Relaxed structures from a DFT study of Be on Ge's site in GeO2 (P3121)

They can include metastable forms and reference structures, such as a clean host or a free molecule. Learned potentials proposed many of the starting structures, and made any amorphous part.

A periodic cell (BeGe23O48, charge -2), relaxed in r2SCAN with forces of up to 0.30 eV/Å left:
72
Lattice="-4.9875 -8.6387 0 -9.9751 0 0 0 0 -11.3487" pbc="T T T"
Ge -11.087 -1.936 -11.327
Ge -6.207 -1.771 -11.25
Ge -13.544 -6.39 -11.191
O -4.216 -4.748 -10.876
O -1.769 -0.367 -10.868
O -9.228 -4.674 -10.845
O -6.857 -0.274 -10.773
O -8.775 -7.298 -9.952
O -6.289 -3.002 -9.954
O -11.285 -3.004 -9.942
O -13.719 -7.379 -9.82
Be -12.775 -8.637 -9.455
Ge -7.75 -8.637 -9.458
Ge -5.232 -4.319 -9.51
Ge -10.218 -4.314 -9.406
O -8.727 -1.258 -9.092
O -11.271 -5.633 -8.959
O -6.296 -5.631 -8.974
O -3.784 -1.339 -8.963
O -11.838 -8.362 -8.146
O -4.241 -3.961 -8.072
O -6.755 -8.269 -8.049
O -9.201 -3.888 -8.04
Ge -11.191 -6.865 -7.666
Ge -8.553 -2.249 -7.723
Ge -6.095 -6.7 -7.59
Ge -3.61 -2.402 -7.563
O -9.48 -6.985 -7.127
O -6.936 -2.662 -7.077
O -1.936 -2.631 -7.07
O -4.461 -6.957 -7.025
O -11.902 -6.058 -6.214
O -6.968 -6.041 -6.194
O -9.372 -1.692 -6.207
O -4.429 -1.714 -6.155
Ge -13.556 -6.251 -5.677
Ge -8.653 -6.289 -5.748
Ge -11.025 -1.94 -5.7
Ge -6.127 -1.929 -5.717
O -9.229 -4.719 -5.188
O -4.214 -4.68 -5.173
O -6.709 -0.354 -5.18
O -1.723 -0.393 -5.174
O -13.754 -7.298 -4.257
O -8.783 -7.333 -4.315
O -11.24 -2.996 -4.29
O -6.284 -2.974 -4.285
Ge -10.224 -4.344 -3.786
Ge -5.237 -4.295 -3.782
Ge -7.728 0 -3.784
Ge -2.741 0 -3.784
O -11.268 -5.666 -3.281
O -6.249 -5.645 -3.277
O -8.764 -1.34 -3.31
O -3.794 -1.306 -3.253
O -11.695 -8.285 -2.389
O -6.711 -8.246 -2.393
O -9.202 -3.958 -2.394
O -4.244 -3.918 -2.379
Ge -6.038 -6.699 -1.865
Ge -8.569 -2.388 -1.89
Ge -11.115 -6.712 -1.849
Ge -3.669 -2.349 -1.819
O -4.386 -6.951 -1.357
O -9.418 -6.927 -1.41
O -6.916 -2.583 -1.351
O -1.983 -2.599 -1.373
O -11.927 -5.979 -0.489
O -6.926 -6.009 -0.497
O -9.451 -1.684 -0.542
O -4.495 -1.652 -0.441
Ge -8.6 -6.235 -0.003

A periodic cell (BeGe23O48, atomic moments summing to 1.7 μB), relaxed in r2SCAN with forces of up to 0.31 eV/Å left:
72
Lattice="-4.9875 -8.6387 0 -9.9751 0 0 0 0 -11.3487" pbc="T T T"
Ge -13.556 -6.328 -11.284
Ge -6.121 -1.904 -11.261
O -9.243 -4.669 -10.885
O -1.771 -0.326 -10.866
O -4.206 -4.741 -10.824
O -6.741 -0.362 -10.631
O -8.812 -7.3 -9.951
O -13.636 -7.384 -9.869
O -6.306 -3.051 -9.933
O -11.268 -2.93 -9.942
Ge -7.777 -8.638 -9.458
Ge -10.232 -4.274 -9.474
Be -7.768 0 -9.457
Ge -5.242 -4.364 -9.446
O -6.276 -5.707 -8.972
O -11.3 -5.581 -8.979
O -3.816 -1.344 -8.969
O -8.67 -1.232 -9.031
O -11.721 -8.278 -8.289
O -9.187 -3.893 -8.104
O -6.763 -8.307 -8.047
O -4.251 -3.973 -8.034
Ge -11.112 -6.734 -7.655
Ge -6.115 -6.747 -7.554
Ge -3.615 -2.401 -7.564
Ge -8.574 -2.305 -7.63
O -9.44 -6.95 -7.128
O -6.929 -2.625 -7.072
O -1.94 -2.639 -7.078
O -4.448 -6.98 -7.05
O -11.919 -6.106 -6.208
O -6.951 -6.035 -6.17
O -4.426 -1.71 -6.152
O -9.427 -1.635 -6.225
Ge -13.589 -6.267 -5.672
Ge -8.634 -6.268 -5.708
Ge -6.102 -1.95 -5.672
Ge -1.109 -1.915 -5.696
O -9.252 -4.693 -5.22
O -4.215 -4.688 -5.17
O -6.735 -0.369 -5.204
O -1.761 -0.359 -5.187
O -8.816 -7.318 -4.296
O -11.249 -2.961 -4.28
O -6.292 -3.004 -4.264
O -13.756 -7.3 -4.246
Ge -7.763 -8.635 -3.784
Ge -10.226 -4.309 -3.797
Ge -5.237 -4.327 -3.77
Ge -7.728 -0.001 -3.783
O -6.254 -5.678 -3.282
O -11.276 -5.636 -3.306
O -8.765 -1.341 -3.317
O -3.823 -1.319 -3.275
O -11.72 -8.272 -2.365
O -6.749 -8.276 -2.38
O -9.202 -3.952 -2.397
O -4.262 -3.942 -2.349
Ge -11.087 -6.691 -1.899
Ge -6.092 -6.725 -1.865
Ge -8.599 -2.376 -1.892
Ge -3.644 -2.367 -1.861
O -9.41 -6.933 -1.419
O -1.963 -2.605 -1.395
O -6.929 -2.541 -1.356
O -4.438 -7.015 -1.329
O -11.912 -6.014 -0.498
O -6.928 -6.004 -0.485
O -9.435 -1.666 -0.512
O -4.452 -1.68 -0.446
Ge -8.605 -6.241 -0.005
Ge -1.129 -1.889 -0.012

A periodic cell (BeGe23O48, charge +2, atomic moments summing to 1.7 μB), relaxed in r2SCAN with forces of up to 0.94 eV/Å left:
72
Lattice="-4.9875 -8.6387 0 -9.9751 0 0 0 0 -11.3487" pbc="T T T"
Ge -8.642 -6.225 -11.33
Ge -11.092 -1.944 -11.303
Ge -6.154 -1.831 -11.336
O -9.327 -4.671 -10.89
O -1.748 -0.359 -10.86
O -4.054 -4.484 -10.812
O -6.767 -0.299 -10.84
O -6.32 -2.958 -9.974
O -8.788 -7.276 -9.927
O -11.248 -2.946 -9.855
Be -12.031 -8.593 -9.456
Ge -7.754 -8.619 -9.46
Ge -5.255 -4.27 -9.517
Ge -10.273 -4.349 -9.437
O -13.909 -8.555 -9.314
O -6.157 -5.733 -9.132
O -11.3 -5.682 -8.958
O -3.807 -1.322 -9.004
O -9.393 -1.023 -9.017
O -11.636 -8.333 -8.079
O -9.085 -4.078 -8.139
O -6.748 -8.243 -8.05
O -4.342 -3.936 -8.045
Ge -11.092 -6.778 -7.573
Ge -6.059 -6.674 -7.641
Ge -3.663 -2.38 -7.607
O -9.398 -6.956 -7.082
O -4.405 -6.898 -7.097
O -2.004 -2.654 -7.077
O -6.966 -2.896 -6.752
Ge -8.665 -3.261 -6.687
O -6.899 -5.915 -6.265
O -11.871 -6.018 -6.177
O -4.446 -1.652 -6.195
O -9.507 -1.834 -6.14
Ge -8.521 -6.306 -5.739
Ge -13.541 -6.244 -5.693
Ge -1.242 -1.914 -5.684
Ge -6.049 -1.937 -5.567
O -9.109 -4.566 -5.353
O -6.754 -0.383 -5.173
O -1.781 -0.319 -5.203
O -4.143 -4.665 -5.116
O -13.771 -7.276 -4.274
O -11.335 -2.994 -4.279
O -8.716 -7.203 -4.241
O -6.098 -2.907 -4.073
Ge -12.755 -8.627 -3.782
Ge -7.753 -8.617 -3.78
Ge -5.208 -4.374 -3.761
Ge -10.199 -4.243 -3.839
O -11.066 -5.725 -3.533
O -6.318 -5.64 -3.311
O -3.771 -1.366 -3.333
O -8.795 -1.328 -3.288
O -9.145 -3.952 -2.477
O -6.76 -8.292 -2.358
O -11.734 -8.229 -2.399
O -4.147 -4.029 -2.236
Ge -11.023 -6.673 -2.026
Ge -6.207 -6.697 -1.889
Ge -8.577 -2.378 -1.88
Ge -3.595 -2.277 -1.839
O -9.428 -6.971 -1.383
O -4.503 -6.771 -1.408
O -6.906 -2.596 -1.397
O -1.96 -2.658 -1.346
O -11.931 -5.686 -0.857
Ge -3.658 -5.33 -0.907
O -6.99 -5.935 -0.519
O -9.426 -1.75 -0.471
O -4.462 -1.622 -0.492

A periodic cell (BeGe23O48, charge +4), relaxed in r2SCAN with forces of up to 0.58 eV/Å left:
72
Lattice="-4.9875 -8.6387 0 -9.9751 0 0 0 0 -11.3487" pbc="T T T"
Ge -8.835 -6.291 -11.33
O -1.766 -0.341 -10.907
O -9.431 -4.728 -10.845
O -4.154 -4.539 -10.774
O -6.333 -0.388 -10.693
O -9.026 -7.534 -9.977
O -6.427 -3.066 -10.004
O -7.652 -0.49 -9.857
O -11.246 -2.815 -9.846
Be -10.21 -8.637 -9.462
Ge -7.656 -8.636 -9.459
Ge -5.365 -4.382 -9.496
Ge -10.343 -4.254 -9.412
O -12.618 -8.06 -9.145
O -6.279 -5.813 -9.06
O -11.411 -5.568 -8.917
O -4.041 -1.097 -8.938
O -11.34 -8.24 -8.255
O -9.157 -4.123 -8.109
O -4.466 -3.898 -8.059
O -6.756 -8.297 -8.009
Ge -6.073 -6.722 -7.557
Ge -3.852 -2.34 -7.585
Ge -11.086 -6.551 -7.504
O -2.157 -2.539 -7.18
O -9.416 -6.891 -7.075
O -4.391 -6.887 -7.106
Ge -8.74 -3.233 -6.688
O -7.042 -2.886 -6.738
O -6.899 -5.99 -6.165
O -9.63 -1.81 -6.227
O -4.598 -1.577 -6.196
O -11.944 -6.024 -6.095
Ge -8.551 -6.289 -5.668
Ge -1.357 -1.897 -5.745
Ge -3.662 -6.233 -5.636
Ge -6.168 -1.94 -5.505
O -9.167 -4.561 -5.329
O -6.895 -0.378 -5.185
O -1.874 -0.306 -5.223
O -4.276 -4.664 -5.093
O -11.447 -3.034 -4.381
O -13.896 -7.266 -4.233
O -8.827 -7.233 -4.22
O -6.203 -2.917 -4.033
Ge -12.889 -8.638 -3.782
Ge -7.833 -8.637 -3.784
Ge -10.307 -4.247 -3.85
Ge -5.318 -4.388 -3.711
O -11.184 -5.725 -3.539
O -8.894 -1.384 -3.34
O -3.829 -1.41 -3.346
O -6.457 -5.601 -3.178
O -9.273 -3.975 -2.46
O -11.896 -8.251 -2.372
O -6.86 -8.33 -2.346
O -4.185 -4.071 -2.224
Ge -11.157 -6.694 -2.059
Ge -8.643 -2.409 -1.929
Ge -3.553 -2.348 -1.895
Ge -6.337 -6.743 -1.819
O -6.949 -2.625 -1.476
O -9.588 -7.056 -1.365
O -1.905 -2.658 -1.39
O -4.634 -6.826 -1.339
Ge -3.751 -5.401 -0.868
O -12.027 -5.741 -0.829
O -4.42 -1.751 -0.486
O -9.371 -1.742 -0.466
O -7.138 -6.106 -0.383
Ge -6.093 -2.09 -0.069
Ge -11.051 -1.915 -0.006

A periodic cell (BeGe23O48, charge -1, atomic moments summing to 0.8 μB), relaxed in r2SCAN with forces of up to 0.26 eV/Å left:
72
Lattice="-4.9875 -8.6387 0 -9.9751 0 0 0 0 -11.3487" pbc="T T T"
Ge -1.123 -1.915 -11.345
Ge -6.171 -1.84 -11.264
Ge -13.538 -6.366 -11.231
O -9.234 -4.673 -10.865
O -1.772 -0.349 -10.866
O -4.203 -4.753 -10.842
O -6.815 -0.318 -10.733
O -8.798 -7.302 -9.956
O -11.278 -2.97 -9.944
O -6.297 -3.029 -9.95
O -13.669 -7.404 -9.849
Ge -7.766 -8.637 -9.457
Ge -5.237 -4.34 -9.477
Be -7.743 0 -9.457
Ge -10.226 -4.296 -9.44
O -8.684 -1.229 -9.06
O -6.286 -5.667 -8.972
O -11.284 -5.607 -8.965
O -3.807 -1.337 -8.959
O -11.8 -8.319 -8.185
O -4.245 -3.965 -8.053
O -9.189 -3.884 -8.079
O -6.76 -8.286 -8.049
Ge -11.159 -6.797 -7.651
Ge -8.55 -2.272 -7.684
Ge -6.107 -6.722 -7.571
Ge -3.613 -2.4 -7.56
O -9.467 -6.974 -7.127
O -6.924 -2.645 -7.073
O -1.937 -2.632 -7.076
O -4.456 -6.959 -7.035
O -11.916 -6.069 -6.206
O -6.966 -6.036 -6.184
O -9.396 -1.654 -6.231
O -4.425 -1.713 -6.147
Ge -13.578 -6.254 -5.668
Ge -8.649 -6.282 -5.73
Ge -11.047 -1.923 -5.705
Ge -6.113 -1.937 -5.689
O -9.249 -4.709 -5.212
O -4.216 -4.679 -5.164
O -6.722 -0.36 -5.189
O -1.736 -0.374 -5.182
O -8.798 -7.328 -4.306
O -11.237 -2.972 -4.289
O -6.293 -2.99 -4.272
O -13.756 -7.297 -4.247
Ge -7.74 -8.637 -3.784
Ge -10.228 -4.328 -3.796
Ge -5.241 -4.309 -3.77
Ge -7.728 0 -3.783
O -6.246 -5.668 -3.277
O -11.277 -5.65 -3.295
O -8.765 -1.343 -3.318
O -3.805 -1.312 -3.264
O -11.708 -8.279 -2.379
O -6.726 -8.262 -2.386
O -9.203 -3.959 -2.402
O -4.262 -3.928 -2.356
Ge -11.1 -6.702 -1.878
Ge -6.059 -6.715 -1.86
Ge -8.589 -2.385 -1.897
Ge -3.661 -2.355 -1.838
O -9.412 -6.928 -1.42
O -6.929 -2.572 -1.357
O -1.979 -2.604 -1.382
O -4.409 -6.99 -1.332
O -11.911 -5.996 -0.494
O -6.926 -6.008 -0.49
O -9.446 -1.683 -0.529
O -4.48 -1.661 -0.443
Ge -8.602 -6.239 -0.007

A periodic cell (BeGe23O48, charge +1, atomic moments summing to 0.8 μB), relaxed in r2SCAN with forces of up to 0.57 eV/Å left:
72
Lattice="-4.9875 -8.6387 0 -9.9751 0 0 0 0 -11.3487" pbc="T T T"
Ge -8.628 -6.22 -11.322
Ge -6.177 -1.801 -11.302
Ge -10.881 -1.819 -11.079
O -9.333 -4.678 -10.885
O -1.853 -0.325 -10.897
O -6.811 -0.307 -10.765
O -3.988 -4.481 -10.742
O -6.336 -3.001 -9.989
O -8.791 -7.234 -9.894
O -11.295 -3.031 -9.834
O -14.102 -8.522 -9.706
Ge -7.782 -8.605 -9.451
Ge -5.251 -4.278 -9.51
O -9.543 -1.151 -9.522
Be -7.497 -0.008 -9.461
Ge -10.3 -4.411 -9.425
O -6.135 -5.755 -9.136
O -11.329 -5.75 -8.978
O -3.818 -1.318 -8.982
O -11.876 -8.387 -8.116
O -9.078 -4.205 -8.134
O -6.788 -8.259 -8.021
O -4.368 -3.932 -8.017
Ge -11.202 -6.894 -7.62
Ge -6.067 -6.699 -7.648
Ge -3.664 -2.383 -7.598
O -9.511 -7.107 -7.075
O -4.438 -6.888 -7.041
O -2.018 -2.687 -7.042
Ge -8.669 -3.287 -6.737
O -6.969 -2.917 -6.739
O -6.988 -5.933 -6.325
O -11.894 -6.04 -6.211
O -9.507 -1.859 -6.186
O -4.446 -1.645 -6.189
Ge -8.604 -6.361 -5.801
Ge -13.548 -6.216 -5.663
Ge -1.229 -1.927 -5.677
Ge -6.06 -1.915 -5.583
O -9.152 -4.611 -5.388
O -6.74 -0.347 -5.202
O -1.756 -0.328 -5.195
O -4.094 -4.625 -5.062
O -8.7 -7.215 -4.261
O -11.292 -2.999 -4.261
O -13.762 -7.266 -4.249
O -6.05 -2.83 -4.057
Ge -10.175 -4.279 -3.85
Ge -12.735 -8.621 -3.795
Ge -7.709 -8.595 -3.76
Ge -5.113 -4.252 -3.685
O -11.066 -5.743 -3.519
O -8.723 -1.378 -3.364
O -6.238 -5.522 -3.263
O -3.668 -1.342 -3.217
O -9.073 -3.991 -2.525
O -11.726 -8.236 -2.396
O -6.672 -8.213 -2.389
O -4.035 -3.947 -2.175
Ge -11.002 -6.689 -2.01
Ge -6.159 -6.623 -1.876
Ge -8.515 -2.409 -1.932
Ge -3.45 -2.191 -1.676
O -9.397 -6.982 -1.382
O -4.46 -6.709 -1.38
O -6.853 -2.604 -1.399
O -1.84 -2.562 -1.158
Ge -3.592 -5.287 -0.861
O -11.876 -5.688 -0.83
O -9.344 -1.702 -0.577
O -6.98 -5.9 -0.509
O -4.475 -1.565 -0.428

A periodic cell (BeGe23O48, charge +1, atomic moments summing to 2.5 μB), relaxed in r2SCAN with forces of up to 0.51 eV/Å left:
72
Lattice="-4.9875 -8.6387 0 -9.9751 0 0 0 0 -11.3487" pbc="T T T"
Ge -6.114 -1.95 -11.275
O -9.237 -4.672 -10.903
O -1.756 -0.321 -10.858
O -4.178 -4.694 -10.784
O -6.824 -0.436 -10.629
O -13.695 -7.405 -9.97
O -8.814 -7.299 -9.949
O -6.321 -3.059 -9.922
O -11.25 -2.918 -9.936
Ge -10.238 -4.284 -9.508
Be -7.825 -0.008 -9.465
Ge -2.791 0 -9.458
Ge -5.248 -4.357 -9.41
O -6.261 -5.721 -8.98
O -11.314 -5.577 -8.995
O -3.819 -1.346 -8.973
O -8.723 -1.23 -8.936
O -11.822 -8.201 -8.298
O -6.758 -8.312 -8.051
O -9.163 -3.945 -8.138
O -4.248 -3.968 -8.014
Ge -11.114 -6.691 -7.645
Ge -3.602 -2.393 -7.563
Ge -6.129 -6.748 -7.548
Ge -8.551 -2.423 -7.547
O -9.456 -6.967 -7.126
O -4.451 -6.973 -7.064
O -6.887 -2.619 -7.068
O -1.925 -2.633 -7.087
O -9.432 -1.622 -6.254
O -11.928 -6.094 -6.204
O -6.966 -6.024 -6.178
O -4.402 -1.7 -6.147
Ge -8.643 -6.277 -5.706
Ge -3.622 -6.268 -5.67
Ge -1.122 -1.905 -5.696
Ge -6.067 -1.943 -5.645
O -9.263 -4.693 -5.24
O -4.217 -4.69 -5.166
O -6.733 -0.373 -5.203
O -1.754 -0.345 -5.191
O -8.815 -7.316 -4.289
O -6.284 -3.009 -4.256
O -11.23 -2.944 -4.28
O -13.752 -7.3 -4.246
Ge -7.757 -8.633 -3.784
Ge -10.218 -4.303 -3.805
Ge -5.229 -4.332 -3.761
Ge -7.722 0.001 -3.782
O -6.234 -5.692 -3.28
O -11.268 -5.628 -3.31
O -8.762 -1.337 -3.314
O -3.819 -1.318 -3.281
O -11.717 -8.265 -2.364
O -6.743 -8.287 -2.375
O -9.2 -3.949 -2.402
O -4.27 -3.938 -2.33
Ge -11.05 -6.696 -1.924
Ge -6.103 -6.733 -1.865
Ge -8.603 -2.373 -1.894
Ge -3.645 -2.357 -1.865
O -9.384 -6.939 -1.424
O -6.933 -2.551 -1.363
O -1.969 -2.608 -1.389
O -4.441 -7.027 -1.302
O -11.869 -6.023 -0.499
O -6.911 -6.006 -0.476
O -9.427 -1.672 -0.493
O -4.459 -1.665 -0.446
Ge -13.533 -6.218 -0.015
Ge -8.589 -6.247 -0.005
Ge -1.135 -1.888 -0.016

A periodic cell (BeGe23O48, charge +3, atomic moments summing to 0.8 μB), relaxed in r2SCAN with forces of up to 1.03 eV/Å left:
72
Lattice="-4.9875 -8.6387 0 -9.9751 0 0 0 0 -11.3487" pbc="T T T"
Ge -8.811 -6.298 -11.301
O -1.734 -0.359 -10.885
O -9.455 -4.749 -10.836
O -4.142 -4.663 -10.73
O -6.215 -0.315 -10.71
O -8.233 -0.208 -10.072
O -8.988 -7.511 -9.955
O -6.423 -3.052 -10.035
O -11.328 -2.892 -9.884
Ge -5.378 -4.35 -9.503
Be -5.325 0 -9.455
Ge -2.674 0 -9.455
Ge -10.375 -4.291 -9.399
O -13.247 -8.201 -9.063
O -6.326 -5.753 -9.026
O -3.996 -1.133 -8.958
O -11.42 -5.583 -8.859
O -11.224 -8.326 -8.224
O -9.13 -3.964 -8.185
O -4.454 -3.892 -8.069
O -6.731 -8.277 -8.022
Ge -3.814 -2.341 -7.608
Ge -11.071 -6.721 -7.549
Ge -6.097 -6.689 -7.545
O -2.122 -2.545 -7.169
O -4.412 -6.869 -7.109
O -9.344 -6.75 -7.121
Ge -8.74 -3.211 -6.69
O -7.031 -2.911 -6.723
O -9.607 -1.787 -6.179
O -4.546 -1.628 -6.178
O -11.896 -6.137 -6.113
O -6.87 -5.99 -6.108
Ge -13.588 -6.263 -5.661
Ge -8.544 -6.259 -5.662
Ge -1.342 -1.886 -5.731
Ge -6.13 -1.968 -5.516
O -9.151 -4.521 -5.326
O -6.852 -0.413 -5.168
O -1.885 -0.306 -5.21
O -4.215 -4.693 -5.095
O -11.434 -3.009 -4.357
O -13.875 -7.296 -4.259
O -8.844 -7.228 -4.229
O -6.157 -2.955 -4.04
Ge -7.855 -8.633 -3.78
Ge -10.274 -4.205 -3.833
Ge -7.862 -0.005 -3.78
Ge -5.284 -4.436 -3.731
O -11.149 -5.685 -3.524
O -8.878 -1.359 -3.3
O -3.854 -1.404 -3.335
O -6.445 -5.625 -3.196
O -9.205 -3.96 -2.467
O -11.847 -8.228 -2.389
O -6.878 -8.326 -2.345
O -4.161 -4.114 -2.239
Ge -11.12 -6.672 -2.05
Ge -8.599 -2.393 -1.898
Ge -3.551 -2.376 -1.905
Ge -6.333 -6.747 -1.822
O -1.878 -2.648 -1.454
O -9.537 -7.013 -1.385
O -4.624 -6.848 -1.37
O -6.908 -2.528 -1.443
Ge -3.752 -5.421 -0.875
O -12.02 -5.734 -0.838
O -7.118 -6.093 -0.386
O -4.353 -1.889 -0.445
O -9.397 -1.789 -0.447
Ge -11.085 -1.953 -0.011
Ge -6.077 -1.938 -0.015

A periodic cell (BeGe23O48, atomic moments summing to 1.7 μB), relaxed in r2SCAN with forces of up to 0.32 eV/Å left:
72
Lattice="-4.9875 -8.6387 0 -9.9751 0 0 0 0 -11.3487" pbc="T T T"
Ge -13.501 -6.284 -11.294
Ge -8.587 -6.247 -11.336
Ge -6.12 -1.945 -11.292
O -9.23 -4.678 -10.871
O -1.758 -0.335 -10.855
O -4.154 -4.732 -10.785
O -6.824 -0.413 -10.762
O -6.283 -3.074 -9.953
O -13.6 -7.405 -9.869
O -8.809 -7.312 -9.942
O -11.253 -2.939 -9.94
Ge -10.208 -4.268 -9.458
Be -7.787 -0.123 -9.511
Ge -5.223 -4.364 -9.426
Ge -2.783 -0.009 -9.45
O -6.235 -5.728 -8.973
O -11.305 -5.558 -8.974
O -3.813 -1.355 -8.969
O -8.72 -1.26 -9.009
O -11.814 -8.171 -8.343
O -9.181 -3.923 -8.072
O -6.782 -8.304 -8.027
O -4.239 -3.971 -8.017
Ge -11.141 -6.691 -7.638
Ge -3.605 -2.396 -7.552
Ge -8.564 -2.319 -7.638
Ge -6.125 -6.748 -7.536
O -9.483 -6.975 -7.104
O -6.912 -2.622 -7.08
O -1.93 -2.63 -7.075
O -4.469 -6.988 -7.013
O -11.937 -6.066 -6.191
O -6.98 -6.021 -6.178
O -9.405 -1.675 -6.211
O -4.422 -1.71 -6.145
Ge -8.655 -6.278 -5.703
Ge -3.623 -6.262 -5.652
Ge -6.102 -1.954 -5.671
Ge -11.064 -1.922 -5.693
O -9.264 -4.705 -5.208
O -4.232 -4.685 -5.161
O -6.731 -0.368 -5.217
O -1.738 -0.365 -5.179
O -8.801 -7.331 -4.29
O -11.258 -2.967 -4.275
O -6.283 -2.995 -4.251
O -13.737 -7.286 -4.219
Ge -10.233 -4.31 -3.788
Ge -5.235 -4.32 -3.753
Ge -7.713 -0.004 -3.794
Ge -2.751 -0.001 -3.779
O -11.268 -5.643 -3.285
O -8.752 -1.341 -3.322
O -3.802 -1.32 -3.268
O -6.225 -5.684 -3.248
O -11.683 -8.286 -2.393
O -6.732 -8.279 -2.368
O -9.209 -3.953 -2.394
O -4.246 -3.943 -2.34
Ge -11.048 -6.721 -1.905
Ge -8.594 -2.378 -1.903
Ge -3.625 -2.367 -1.857
Ge -6.075 -6.736 -1.838
O -9.376 -6.941 -1.409
O -6.932 -2.597 -1.373
O -1.95 -2.613 -1.381
O -4.429 -7.042 -1.257
O -11.855 -6.045 -0.483
O -6.906 -6.016 -0.458
O -9.431 -1.658 -0.529
O -4.447 -1.692 -0.446
Ge -1.112 -1.897 -0.002

A periodic cell (BeGe23O48, charge +2, atomic moments summing to 1.7 μB), relaxed in r2SCAN with forces of up to 0.85 eV/Å left:
72
Lattice="-4.9875 -8.6387 0 -9.9751 0 0 0 0 -11.3487" pbc="T T T"
Ge -8.792 -6.303 -11.286
Ge -11.058 -1.926 -11.346
Ge -6.075 -1.891 -11.346
O -1.793 -0.36 -10.901
O -9.441 -4.752 -10.833
O -6.252 -0.285 -10.785
O -4.114 -4.681 -10.721
O -6.403 -3.065 -10.048
O -9.01 -7.493 -9.944
O -11.279 -2.872 -9.873
O -13.814 -7.534 -9.792
O -8.947 -0.103 -9.581
Be -10.515 -8.594 -9.496
Ge -5.36 -4.348 -9.505
Ge -2.732 -0.018 -9.459
Ge -10.343 -4.283 -9.384
O -6.323 -5.739 -9.012
O -3.986 -1.198 -8.968
O -11.409 -5.532 -8.816
O -11.257 -8.332 -8.201
O -9.073 -3.939 -8.196
O -4.433 -3.919 -8.06
O -6.776 -8.282 -8.031
Ge -11.083 -6.757 -7.563
Ge -6.086 -6.717 -7.562
Ge -3.78 -2.365 -7.615
O -2.089 -2.584 -7.157
O -4.414 -6.937 -7.097
O -9.344 -6.697 -7.13
Ge -8.7 -3.22 -6.685
O -6.987 -2.946 -6.694
O -9.576 -1.81 -6.157
O -4.49 -1.669 -6.159
O -11.89 -6.151 -6.111
O -6.846 -6.026 -6.107
Ge -13.578 -6.298 -5.673
Ge -8.528 -6.272 -5.675
Ge -1.313 -1.919 -5.725
Ge -6.082 -1.984 -5.51
O -9.11 -4.525 -5.308
O -6.812 -0.431 -5.167
O -1.849 -0.337 -5.202
O -4.209 -4.728 -5.099
O -13.847 -7.32 -4.255
O -11.405 -3.034 -4.345
O -8.819 -7.258 -4.245
O -6.1 -2.955 -4.024
Ge -10.235 -4.22 -3.817
Ge -7.828 -0.024 -3.785
Ge -2.839 -0.016 -3.78
Ge -5.245 -4.448 -3.717
O -11.105 -5.705 -3.515
O -8.837 -1.379 -3.302
O -3.812 -1.427 -3.316
O -6.43 -5.616 -3.185
O -11.798 -8.25 -2.406
O -6.847 -8.324 -2.354
O -9.186 -3.957 -2.442
O -4.104 -4.151 -2.241
Ge -11.086 -6.697 -2.041
Ge -8.569 -2.389 -1.874
Ge -3.519 -2.405 -1.88
Ge -6.32 -6.745 -1.817
O -9.484 -6.99 -1.404
O -4.607 -6.858 -1.391
O -6.886 -2.558 -1.425
O -1.837 -2.647 -1.442
O -11.991 -5.759 -0.836
Ge -3.725 -5.459 -0.849
O -9.377 -1.739 -0.451
O -7.095 -6.097 -0.375
O -4.338 -1.961 -0.432
